DFT results

ZrWN2 (space group P-3m1) by WC → V/N 11.0 Å³/atom
Hf4SO7 (space group P1) by SevenNet-l3i5 (machine-learned potential) → V/N 12.2 Å³/atom
ordered PbGe2.5Si2.5 (space group P3m1) by DFT-PBEsol → V/N 24.1 Å³/atom
ilmenite-type MnSnO3, under 3 GPa pressure by DFT-PBEsol → V/N 11.7 Å³/atom; vs measured: MnSnO3 (R-3) at ambient pressure: volume 12.02 Å³/atom (diffraction)
CoNiSnSi (space group P4mm), -1% isotropic strain within the (001) plane by DFT-r2SCAN → V/N 13.6 Å³/atom
TaWTe8 (space group P422), uniaxial strain ∥ [001]: -1.5% by SevenNet-0 (machine-learned potential) (remark: doubtful: it relaxed to a cell whose proportions differ from the given one's by over 8%) → V/N 30.2 Å³/atom
PdNi3Ge4 (space group P2_1/m) by MACE-MPA-0 (machine-learned potential) → V/N 14.4 Å³/atom
WMoSe2Te2 (space group P3m1), under 4.5 GPa pressure by optB88-vdW → V/N 22.2 Å³/atom
ordered Ge0.5Si0.5C (space group P-6m2), uniaxial strain ∥ [0001]: -1% by PET-OMAD-S+D3(BJ) (machine-learned potential) → V/N 13.9 Å³/atom
Be (space group P6_3/mmc), under 8 GPa pressure by PET-OMAD-S (machine-learned potential) → V/N 7.4 Å³/atom; vs measured: Be (P63/mmc) at ambient pressure: volume 8.11 Å³/atom (diffraction)
W2Mo (space group P-3m1) by EAM (force field) → V/N 15.9 Å³/atom
Pb2ZrTiO6 (space group P4/mmm) by MACE-MPA-0+D3(BJ) (machine-learned potential) → V/N 13.5 Å³/atom
ZrSi2 (space group Cmcm) by PET-MAD-S 1.6 (machine-learned potential) → V/N 16.7 Å³/atom; vs measured: volume 16.79 Å³/atom (diffraction)
AuCu3-type YTl3 (space group Pm-3m) by DFT-PBEsol → V/N 25.6 Å³/atom; vs measured: volume 25.63 Å³/atom (diffraction)
TaIrCoAl (space group P4mm) by PET-OMat-S (machine-learned potential) → V/N 14.0 Å³/atom
As4N3F3 (space group C2/m) by SevenNet-0 (machine-learned potential) → V/N 13.6 Å³/atom